Relaxed structures from a DFT study of 2H-MoTe2 (P63/mmc) with Hf on 4.17% of the Mo sites (5.4×10²⁰ cm⁻³); bulk layered crystal, periodic array of neutral dopants, at the undoped r2SCAN+rVV10 lattice

They can include metastable forms, forms that only their symmetry keeps from distorting, and reference structures, such as a clean host or a free molecule. Many lattices were held, and may come from another functional.

A doped cell (1 Hf, 23 Mo and 48 Te atoms, net moment 2 μB), relaxed in r2SCAN+rVV10 on the undoped crystal's lattice:
72
Lattice="0 12.2706 0 -10.6266 6.1353 0 0 0 14.1809" pbc="T T T"
Te 0 4.195 1.718
Te -8.765 7.105 1.718
Te -5.273 7.137 1.727
Te -1.773 7.203 1.727
Te -3.581 10.201 1.727
Te -1.862 13.241 1.718
Te -8.854 13.338 1.727
Te -5.353 13.272 1.727
Te -7.046 16.337 1.727
Te -3.522 4.078 1.769
Te -7.105 10.214 1.769
Te 0 10.249 1.769
Hf 0 2.045 3.545
Mo -5.304 5.108 3.545
Mo -1.783 5.206 3.545
Mo -6.998 8.144 3.545
Mo -3.542 8.18 3.545
Mo 0 8.191 3.545
Mo -5.322 11.243 3.545
Mo -1.846 11.191 3.545
Mo -8.844 11.341 3.545
Mo -7.084 14.316 3.545
Mo -3.629 14.279 3.545
Mo -8.781 17.326 3.545
Te -3.522 4.078 5.321
Te -7.105 10.214 5.321
Te 0 10.249 5.321
Te 0 4.195 5.372
Te -8.765 7.105 5.372
Te -5.273 7.137 5.363
Te -1.773 7.203 5.363
Te -3.581 10.201 5.363
Te -1.862 13.241 5.372
Te -8.854 13.338 5.363
Te -5.353 13.272 5.363
Te -7.046 16.337 5.363
Te -3.543 2.045 8.84
Te 0 2.045 8.837
Te -8.855 5.112 8.84
Te -5.312 5.112 8.838
Te -1.771 5.114 8.84
Te -7.083 8.18 8.84
Te -3.542 8.18 8.842
Te 0 8.182 8.838
Te -8.855 11.249 8.84
Te -5.315 11.247 8.838
Te -1.772 11.247 8.84
Te -7.084 14.316 8.842
Mo -1.772 1.022 10.636
Mo -7.083 4.091 10.636
Mo -3.543 4.091 10.636
Mo 0 4.091 10.636
Mo -8.855 7.157 10.636
Mo -5.313 7.156 10.636
Mo -1.77 7.159 10.636
Mo -7.083 10.226 10.636
Mo -3.544 10.226 10.636
Mo 0 10.224 10.636
Mo -8.857 13.294 10.636
Mo -5.313 13.291 10.636
Te -3.543 2.045 12.432
Te 0 2.045 12.434
Te -8.855 5.112 12.432
Te -5.312 5.112 12.433
Te -1.771 5.114 12.432
Te -7.083 8.18 12.432
Te -3.542 8.18 12.43
Te 0 8.182 12.433
Te -8.855 11.249 12.432
Te -5.315 11.247 12.433
Te -1.772 11.247 12.432
Te -7.084 14.316 12.43

A doped cell (1 Hf, 23 Mo and 48 Te atoms, net moment 2 μB), relaxed in r2SCAN+rVV10 on the undoped crystal's lattice:
72
Lattice="0 12.2706 0 -10.6266 6.1353 0 0 0 14.1809" pbc="T T T"
Te -8.76 7.104 1.707
Te -5.263 7.129 1.709
Te -1.769 7.209 1.715
Te -3.557 10.207 1.749
Te -10.623 10.323 1.731
Te -1.857 13.24 1.707
Te -8.85 13.343 1.715
Te -5.355 13.264 1.709
Te -7.061 16.341 1.749
Te -10.622 16.366 1.745
Te -3.516 4.068 1.785
Te -7.103 10.203 1.785
Mo -5.3 5.122 3.545
Mo -1.772 5.238 3.545
Hf -10.622 8.14 3.545
Mo -6.979 8.107 3.545
Mo -3.547 8.161 3.545
Mo -1.779 11.198 3.545
Mo -5.319 11.258 3.545
Mo -8.848 11.372 3.545
Mo -3.64 14.242 3.545
Mo -10.623 14.321 3.545
Mo -7.071 14.295 3.545
Mo -8.838 17.333 3.545
Te -3.516 4.068 5.305
Te -7.103 10.203 5.305
Te -3.557 10.207 5.341
Te -7.061 16.341 5.341
Te -10.622 16.366 5.346
Te -8.76 7.104 5.384
Te -5.263 7.129 5.381
Te -1.769 7.209 5.376
Te -10.623 10.323 5.359
Te -1.857 13.24 5.384
Te -8.85 13.343 5.376
Te -5.355 13.264 5.382
Te -3.547 2.047 8.84
Te -0.003 2.048 8.837
Te -8.859 5.115 8.84
Te -5.315 5.113 8.837
Te -1.775 5.116 8.839
Te -7.086 8.183 8.84
Te -3.546 8.183 8.842
Te -0.003 8.183 8.839
Te -5.318 11.248 8.837
Te -8.858 11.251 8.839
Te -1.774 11.25 8.84
Te -7.087 14.319 8.842
Mo -1.774 1.025 10.636
Mo -7.086 4.094 10.636
Mo -3.547 4.093 10.636
Mo -0.003 4.094 10.636
Mo -8.859 7.161 10.636
Mo -5.316 7.157 10.636
Mo -1.773 7.16 10.636
Mo -7.086 10.229 10.636
Mo -3.547 10.229 10.636
Mo -0.003 10.226 10.636
Mo -8.86 13.295 10.636
Mo -5.317 13.292 10.636
Te -3.547 2.047 12.431
Te -0.003 2.048 12.435
Te -8.859 5.115 12.431
Te -5.315 5.113 12.434
Te -1.775 5.116 12.432
Te -7.086 8.183 12.431
Te -3.546 8.183 12.429
Te -0.003 8.183 12.432
Te -5.318 11.248 12.434
Te -8.858 11.251 12.432
Te -1.774 11.25 12.431
Te -7.087 14.319 12.429
